Q: What does DFT-PBEsol give for a neutral Pt-on-Ti antisite (15-fold site) in Ti5Pt3 (P63/mcm) (32-atom cell)?
A: The density of states within about 0.4 eV of the Fermi level is 1.117 states/eV per atom.

Q: What does DFT (LDA) give for Mo<sub>4</sub>Ni<sub>3</sub> (No. 191)?
A: The formation energy is -0.01 eV/atom.

Q: What does HSE12s give for the (100) surface of Co2NiCu (I-4m2) (7.0 Å film) (remark: doubtful: it includes the strain energy of another functional's geometry)?
A: The surface energy is 1.49 J/m2.

Task: estimate the HSE06+D3(BJ) result for AgNCO (Cmcm).
Answer: computed widest gap near the Fermi level 3.491 eV and computed gap between filled and empty levels 3.491 eV
In the lab, it shows an optical gap of 4.0 eV (optical).

Q: What does DFT (LDA) give for v<sub>S</sub><sup>0</sup> (site 1 of 2) in In<sub>3</sub>Se<sub>2</sub>S<sub>2</sub> (No. 160) (28-atom cell, chemical potentials of the pure elements) (remark: doubtful: it includes the strain energy of another functional's geometry)?
A: The formation energy is 1.75 eV.

Task: estimate the HLE16 result for KLiAg<sub>2</sub>I<sub>4</sub> (No. 23).
Answer: computed band gap 2.99 eV

Q: What does HSE03 give for LiBa<sub>2</sub>AlS<sub>4</sub> (No. 11)?
A: The computed band gap is 3.00 eV.

Q: What does hybrid DFT (HSE06) give for Nb<sub>3</sub>In (No. 223) (remark: doubtful: it includes the strain energy of another functional's geometry)?
A: The formation energy is -0.05 eV/atom.

Q: What does DFT-PBEsol give for Sc6ZrS8 (Fm-3m)?
A: The density of states within about 0.4 eV of the Fermi level is 0.506 states/eV per atom.

Q: What does DFT (r2SCAN) give for the (1 0 0) SrMg<sub>2</sub>PtGa surface (No. 107) (t<sub>film</sub> = 6.6 Å)?
A: The surface energy is 0.93 J/m2.

Q: What does DFT (LDA) give for a film with its surfaces parallel to the (110) planes of Hf<sub>2</sub>MnRh (with a thickness of about 9 Å)?
A: The magnetic moment is 0.26 μB/atom.

Q: What does DFT (r2SCAN) give for the (110) surface of Ta2MoPd (P4/mmm) (6.9 Å film)?
A: The surface energy is 2.38 J/m2.

Task: estimate the DFT (LDA) result for the (1 0 0) V<sub>7</sub>Sn surface (No. 139) (t<sub>film</sub> = 4.3 Å) (remark: doubtful: it includes the strain energy of another functional's geometry).
Answer: surface energy 2.34 J/m2

Q: What does DFT (r2SCAN) give for the (010) surface of CrCo5 (Amm2) (6.1 Å film) (remark: doubtful)?
A: The magnetic moment is 1.34 μB/atom.

Task: estimate the r2SCAN+D3(BJ) result for Nb2CSe2 (R-3m).
Answer: formation energy -0.93 eV/atom

Q: What does DFT-PBEsol give for the (0001) Ca<sub>2</sub>RuZn<sub>6</sub> surface (No. 164) (t<sub>film</sub> = 17.4 Å)?
A: The work function is 3.91 eV.

Task: estimate the r2SCAN+SOC result for the (1 1 0) HfRhPdSn surface (No. 216) (t<sub>film</sub> = 9.2 Å).
Answer: density of states within about 0.2 eV of the Fermi level 0.617 states/eV per atom

Q: What does DFT (LDA) give for Y<sub>2</sub>NiN<sub>2</sub> (No. 139) (remark: doubtful: it includes the strain energy of another functional's geometry)?
A: The formation energy is -1.63 eV/atom.

Task: estimate the BEEF-vdW result for W substituting for Ge in GeCu2O4 (Fddd) (1 in 4).
Answer: net spin moment of the cell 0.001 μB and largest spin moment on one atom 0.472 μB

Q: What does HSE06+D3(BJ) give for In2S5 (C2/m)?
A: The computed band gap is 1.82 eV.

Q: What does DFT (r2SCAN) give for the (1 1 0) Mg<sub>4</sub>Ag<sub>5</sub>Bi surface (No. 123) (t<sub>film</sub> = 7.1 Å)?
A: The density of states within about 0.2 eV of the Fermi level is 0.350 states/eV per atom.

Task: estimate the hybrid DFT (HSE06) result for S substituting for Se in rock-salt MgSe (Fm-3m) (1 in 27) (remark: doubtful: it includes the strain energy of another functional's geometry).
Answer: substitution energy -0.29 eV

Task: estimate the rev-vdW-DF2 result for Ba2TaS2Se2 (I4/mmm) (remark: doubtful: it includes the strain energy of another functional's geometry).
Answer: formation energy -1.75 eV/atom

Q: What does optB86b-vdW give for Au<sub>Ir</sub> (site 1 of 2) in Ti<sub>6</sub>Ir<sub>7</sub>Al<sub>16</sub> (No. 225) (site fraction 1/7)?
A: The density of states within about 0.4 eV of the Fermi level is 0.425 states/eV per atom.

Q: What does DFT-PBEsol give for Sr<sub>Np</sub> in NpIr<sub>2</sub> (No. 227) (site fraction 1/8)?
A: The density of states within about 0.4 eV of the Fermi level is 1.970 states/eV per atom, the spin polarisation near the Fermi level is 62.62 %, the net spin moment of the cell is 23.56 μB and the largest spin moment on one atom is 3.293 μB.

Q: What does r2SCAN+D3(BJ) give for AlPS<sub>4</sub> (No. 12)?
A: The hole mass (harmonic mean over directions) is 1.189 m_e.

Q: What does AM05 give for Li<sub>Zn</sub> in cubic Zn<sub>3</sub>N<sub>2</sub> (site fraction 1/24) (remark: doubtful: it includes the strain energy of another functional's geometry)?
A: The substitution energy is -0.41 eV.

Task: estimate the EAM (force field) result for Ni<sub>2</sub>Co<sub>3</sub>Cu<sub>3</sub>Al<sub>8</sub> (No. 38).
Answer: highest zone-centre vibration of the computed cell 336.4 cm⁻¹

Q: What does revTPSS give for Si<sub>Ga</sub> (site 1 of 2) in Cs<sub>3</sub>GaP<sub>2</sub> (No. 14) (site fraction 1/8)?
A: The net spin moment of the cell is 1 μB and the largest spin moment on one atom is 0.123 μB.

Q: What does DFT (LDA) give for Ag3AuSn4Sb4 (P-43m) (remark: doubtful: it includes the strain energy of another functional's geometry)?
A: The energy of mixing from AgSnSb and AuSnSb in the F-43m structure is 1.557 meV/atom.

Q: What does WC give for the (11-20) Ca<sub>4</sub>Ag<sub>2</sub>ZnGa surface (No. 166) (t<sub>film</sub> = 5.1 Å)?
A: The work function is 1.86 eV.

Q: What does vdW-DF2 give for v<sub>Ge</sub><sup>0</sup> in La<sub>3</sub>RhAl<sub>3</sub>Ge<sub>2</sub> (No. 157) (27-atom cell, chemical potentials of the pure elements) (remark: doubtful: it includes the strain energy of another functional's geometry)?
A: The formation energy is 1.51 eV.